ScGa2YN4 (Cmmm)
functional: GGA-PBEsol
density of states within about 0.2 eV of the Fermi level: 0.095 states/eV per atom

zinc blende BP, uniaxial strain ∥ [110]: -0.5%
functional: GGA-PBEsol
volume: 11.5 Å³ per atom
observed: unstrained BP (F-43m): volume = 11.77 Å³/atom (diffraction)

YGa2 (P6/mmm), under biaxial strain of -0.75% in the (11-20) plane
functional: PET-OMAD-S (machine-learned potential)
volume: 20.0 Å³ per atom
observed: unstrained YGa2 (P6/mmm): volume = 21.05 Å³/atom (diffraction)

YLuP2O8 (I-4m2)
functional: GGA-PBEsol
formation energy: -3.13 eV per atom

rutile SnO2, at a pressure of 3 GPa
functional: GGA-PBE
electron effective mass: 0.19 electron masses
observed: SnO2 (P42/mnm) at ambient pressure: electron mass = 0.3 m_e (density-of-states)

ordered GaSb0.25As0.75 (P-43m)
functional: LDA
volume: 23.4 Å³ per atom

half-Heusler LiZnAs (F-43m), at a pressure of 16 GPa
functional: r²SCAN+rVV10
volume: 14.3 Å³ per atom

β-NaN3
functional: HSE06@PBE
theoretical band gap: 5.29 eV

YGaN2 (P-4m2)
functional: GGA-PBEsol
theoretical band gap: 0.39 eV

TiSiC2 (P-4m2)
functional: HSE06
theoretical band gap: 1.06 eV

LaYO3 (P3m1), at a pressure of 1.5 GPa
functional: PBE0
theoretical smallest direct gap: 6.734 eV

TiNb2CN2 (I4/mmm)
functional: PET-MAD-S 1.6 (machine-learned potential)
remark: without LO-TO splitting
highest zone-center phonon: 691 cm⁻¹

Hf2TiC3 (P-3m1)
functional: PET-MAD-S 1.6 (machine-learned potential)
bulk modulus: 222 GPa

NbFeSb (F-43m)
functional: revTPSS
electron effective mass: 0.31 electron masses

Tl2InGaSe4 (I-42m)
functional: GGA-PBEsol
longitudinal speed of sound in a polycrystal: 2.669 km/s
transverse speed of sound in a polycrystal: 1.438 km/s
elastic Debye temperature: 160.8 K

rock-salt CaSe (Fm-3m), +1% biaxial strain in the (001) plane
functional: GGA-PBEsol
remark: without LO-TO splitting
highest zone-center phonon: 187 cm⁻¹
observed: unstrained CaSe (Fm-3m): highest zone-centre phonon = 168 cm⁻¹ (single crystal, infrared reflection)